Simulation summary

Calculations on orthorhombic La-Au-Zn compound LaAuZn (Pnma, No. 62) (in the unit cell of CaAuZn) with HSE12s+SOC yield a theoretical band gap E_g of 0.0 eV. Calculations on cubic Ti-Ni compound Ti₇Ni (Im3̄m, No. 229) with HSE06 yield a B_0 of 124 GPa. With r2SCAN, we obtain for monoclinic YTeS (Cm, No. 8) an atomic volume of 29 Å³/atom. With PET-OMAD-S (machine-learned potential), we obtain for CsRbBrI (P4/mmm) (-3% uniaxial strain along [100]) an atomic volume of 48 Å³/atom. Calculations on tetragonal YNbGe (yttrium niobium germanide) (I4/mmm, No. 139) with PET-MAD-S 1.6 (machine-learned potential) yield a ΔH_f of -0.7 eV/atom. Calculations on rhombohedral TiVMo₂O₆ (titanium vanadium molybdenum oxide) (R3, No. 146) (uniaxial [0001] strain of +2%) with mBEEF (remark: doubtful) yield a total magnetic moment per atom of 0.3 μ_B/atom. With r2SCAN, we obtain for orthorhombic Sr₄GaSi₃ (strontium gallium silicide) (Pmm2, No. 25) a unit-cell parameter a of 4.146 angstrom, a lattice constant b of 4.790 angstrom, a cell length c of 11.51 angstrom, a density ρ of 3.664 g cm⁻³, a mean NN distance of 2.908 angstrom and a shortest Ga–neighbor distance in the first coordination shell of 2.550 angstrom. With r2SCAN, we obtain for hexagonal Ti₃Co₃GeSi₂ (P6̄, No. 174) (uniaxial [0001] strain of +1.5%) a unit-cell parameter a of 6.008 angstrom, a cell length c of 3.751 angstrom, a density ρ of 6.360 g cm⁻³, a mean NN distance of 2.405 angstrom, a shortest Si–neighbor distance in the first coordination shell of 2.304 angstrom and a longest Si–neighbour distance in the first coordination sphere of 2.611 angstrom. With LDA, we obtain for monoclinic PdSnBiSb (palladium tin bismuth antimonide) (Pm, No. 6) an average DOS within approximately ±0.2 eV of the Fermi level of 0.355 states/eV per atom. With HSE06+D3(BJ), we obtain for monoclinic C₁₀H₁₀F₆IN₂P (C2/m, No. 12) (-1% (100) biaxial strain) a theoretical min. direct gap of 4.695 eV. With HSE06, we obtain for monoclinic Cu₄Al₂InBS₈ (C2, No. 5) (+1% biaxial strain parallel to (001), zero out-of-plane strain) a theoretical band gap E_g of 2.6 eV. In the lab, Sb2S3 (Pnma) at ambient pressure shows a volume of 24.16 Å³/atom (diffraction). Calculations on rhombohedral Sb₂S₃ (R3̄c, No. 167) (P = 1.5 GPa) with PBEsol (remark: doubtful: it relaxed to a cell whose proportions differ from the given one's by over 8%) yield an atomic volume of 25 Å³/atom. With r2SCAN, we obtain for orthorhombic V-Ir-Rh compound V₂IrRh (Cmmm, No. 65) an atomic volume of 13 Å³/atom. With HSE06, we obtain for wolframite-type ScTaO4 (P2/c) a shortest Ta–neighbor distance in the first coordination shell of 1.891 angstrom and a longest Ta–neighbour distance in the first coordination sphere of 2.127 angstrom. Calculations on tetragonal Ti₄VGe₃ (titanium vanadium germanide) (I4/mcm, No. 140) (uniaxial [110] strain of -2.4%) with PET-OMAD-S (machine-learned potential) yield an atomic volume of 15 Å³/atom. Calculations on trigonal Sr₃Cu₂Zn₂As₄ (strontium copper zinc arsenide) (P3̄m1, No. 164) (+2.4% (0001) biaxial strain) with PBEsol yield an average DOS within approximately ±0.4 eV of the Fermi level of 0.054 states/eV per atom, a ΔE vs. the undeformed cell of 11.20 meV/atom and an average of the two in-plane principal stresses (tension taken as positive) of 3.370 GPa.